First-principles data

PdAu in R-3m by EAM (force field) (remark: without LO-TO splitting) => ω_max(Γ) 168 cm⁻¹
Al₂AsSb in No. 115 by GGA-PBEsol (remark: without LO-TO splitting) => ω_max(Γ) 356 cm⁻¹
graphite (C) in P63/mmc, +3.38% shear strain between [1-100] and [11-20] by r2SCAN+rVV10 (remark: without LO-TO splitting) => ω_max(Γ) 1624 cm⁻¹; vs experiment: unstrained C (graphite, P63/mmc): highest zone-centre phonon 1588 cm⁻¹ (E2u intralayer mode, IR active, infrared reflectance)
Al4P2AsSb in Pmm2, -1% uniaxial strain along [010] by SevenNet-l3i5 (machine-learned potential) (remark: without LO-TO splitting) => ω_max(Γ) 380 cm⁻¹
hafnium tungsten carbide HfW₄C₅ in No. 187 by MACE-MPA-0 (machine-learned potential) (remark: without LO-TO splitting) => ω_max(Γ) 666 cm⁻¹
ScTaO4 in P-4m2 by GGA-PBE (remark: without LO-TO splitting) => ω_max(Γ) 663 cm⁻¹
lead tin mercury sulfide PbSnHgS₃ in No. 107 by PET-OMAD-S (machine-learned potential) (remark: without LO-TO splitting) => ω_max(Γ) 256 cm⁻¹
inverse perovskite Sc₃InN by GGA-PBE (remark: without LO-TO splitting) => ω_max(Γ) 456 cm⁻¹
SiGe11 in P3m1 by PET-MAD-S 1.6 (machine-learned potential) (remark: without LO-TO splitting) => ω_max(Γ) 384 cm⁻¹
Ti-Cu-Al compound Ti₂CuAl₂ in No. 160 by EAM (force field) (remark: without LO-TO splitting) => ω_max(Γ) 277 cm⁻¹
Ga5Al5C6As2 in P3m1 by MACE-MPA-0 (machine-learned potential) (remark: without LO-TO splitting) => ω_max(Γ) 707 cm⁻¹
C40 chromium disilicide, at 4.5 GPa by GGA-PBEsol (remark: without LO-TO splitting) => ω_max(Γ) 498 cm⁻¹; vs experiment: CrSi2 (P6222): highest zone-centre phonon 456 cm⁻¹ (the highest Raman-active mode, at 295 K, by Raman spectroscopy, on a single crystal)
CoN in F-43m, -3.6% uniaxial strain along [111], other dimensions held by GGA-PBE (remark: without LO-TO splitting) => ω_max(Γ) 663 cm⁻¹
Ru-Co-Al compound RuCoAl₂ in No. 123, +6.75% shear strain between [110] and [001] by r2SCAN meta-GGA (remark: without LO-TO splitting) => ω_max(Γ) 404 cm⁻¹
L10 TiGa, +2.4% uniaxial strain along [001] by GGA-PBEsol (remark: without LO-TO splitting) => ω_max(Γ) 262 cm⁻¹
indium gallium selenide InGaSe₂, 2D form, +0.75% biaxial strain in its plane by PET-MAD-S 1.6+D3(BJ) (machine-learned potential) (remark: without LO-TO splitting) => ω_max(Γ) 268 cm⁻¹
B1 hafnium carbide, +3.38% shear strain between [001] and [110] by PET-MAD-S 1.6 (machine-learned potential) (remark: without LO-TO splitting) => ω_max(Γ) 421 cm⁻¹
Ge₃Si in No. 115, -1% uniaxial strain along [001] by rev-vdW-DF2 (remark: without LO-TO splitting) => ω_max(Γ) 383 cm⁻¹
Zn3Bi2S2Cl8 in C2/m by PET-OMAD-S+D3(BJ) (machine-learned potential) (remark: without LO-TO splitting) => ω_max(Γ) 406 cm⁻¹
MgAg2 in Fd-3m by GGA-PBEsol (remark: without LO-TO splitting) => ω_max(Γ) 265 cm⁻¹
alpha-cobalt, -4.5% biaxial strain in the (0001) plane by MEAM (force field) (remark: without LO-TO splitting) => ω_max(Γ) 268 cm⁻¹
Pt-Ag compound PtAg₃ in No. 221, +2.25% biaxial strain in the (001) plane, other dimensions held by EAM (force field) (remark: without LO-TO splitting) => ω_max(Γ) 176 cm⁻¹
theta-TaN in P-6m2, -3% biaxial strain in the (0001) plane by MACE-MPA-0 (machine-learned potential) (remark: without LO-TO splitting) => ω_max(Γ) 507 cm⁻¹
Cr4O5 in Cmcm by MACE-MPA-0 (machine-learned potential) (remark: without LO-TO splitting) => ω_max(Γ) 518 cm⁻¹